formula  symmetry  system  method  calculated direct band gap [eV]  observed
orthorhombic ScAl4P3Se3  Pmm2  -  evGW0@r2SCAN  1.863  -
trigonal Ba2ZnF6  P-3m1  +0.75% [0001] uniaxial strain  DFT (PBEsol)  5.820  -
TiO2(B)  C2/m  +1.5% [001]/[010] shear strain  HSE06 hybrid DFT  4.582  unstrained TiO2 (anatase, I41/amd): smallest direct gap 3.5 eV
CsAuS  Cmcm  -  DFT-LDA  1.796  -
tetragonal Ca4AsSe2Cl  I4/mmm  in the unit cell of Ca4AsS2Cl  HSE06 hybrid DFT  2.087  -
rhombohedral BeCdZn2S4  R3m  biaxially strained by -1.5% in the (0001) plane  HSE06 hybrid DFT  2.766  -
monoclinic Ba2BiSbO6  -  +2% [100] uniaxial strain  TASK  3.755  -
monoclinic HgMoO4  C2/c  biaxially strained by -1.2% in the (100) plane  HSE06 hybrid DFT  3.789  -
LaTiTaO6  P-31c  +1% biaxial strain in the (0001) plane, other dimensions held  DFT-LDA  3.436  -
monoclinic FrBrCl  C2/m  -  r2SCAN meta-GGA  2.718  -
ZnO  -  -  DD-PBE0  2.935  band gap 3.37 eV (powder, 10 K, photoluminescence)
tetragonal ordered Hg0.2Zn0.8S  I-4  biaxially strained by +1.6% in the (001) plane  r2SCAN0  3.398  -
alpha-SnS  Pnma  biaxially strained by +3% in the (001) plane  GW (G0W0@r2SCAN)  1.907  unstrained SnS (alpha-SnS, orthorhombic Pnma): smallest direct gap 1.3 eV (single crystal, 300 K, spectroscopic ellipsometry)
orthorhombic Ag2ZnGeS2Te2  Fmm2  in the unit cell of Ag2ZnSnS2Te2  HSE06 hybrid DFT  0.327  -
orthorhombic RbCa2TaO5  Immm  -  HSE06 hybrid DFT  4.926  -
monoclinic BiSbSTeSe  Cm  +2% biaxial strain in (100), no Poisson relaxation  rVV10  0.269  -